DFT results

Mn2ZnAl (P4/mmm), (110) face, 5.8 Å film; PBE; DOS within ~0.2 eV of EF: 0.737 states/eV per atom; electron spin polarization in an energy window around EF: -18.77 %; maximum local spin moment: 3.308 μB
RbMo3Te3 (P6_3/m); PBEsol; atomic volume: 27.2 A^3/atom
HfZrWN3 (Imm2), (010) surface, 8.9 Å film; PBE; surface energy: 1.23 J/m²
SnSeTe (P3m1), (11-20) surface, 8.3 Å film; PBE; DOS within ~0.2 eV of EF: 0.452 states/eV per atom
Mo3S4SeTe (Cm), two-dimensional (2D) nanosheet, 2 layers; PBEsol (remark: doubtful); ionisation energy: 4.78 eV
ordered GeS0.5Se0.5 (Pmc2_1), two-dimensional (2D) nanosheet, 2 layers; r2SCAN+rVV10 (remark: doubtful); ionisation energy: 4.76 eV; vs experiment: GeS0.5Se0.5 (alloy, Pnma): ionisation energy = 5.6 eV (XPS)
PdGa2Al2Ge (R3m), (11-20) surface, 4.3 Å film; PBEsol; surface energy: 0.95 J/m²
Ni6CuIn5 (Pmm2); PBE; DOS within ~0.4 eV of EF: 0.521 states/eV per atom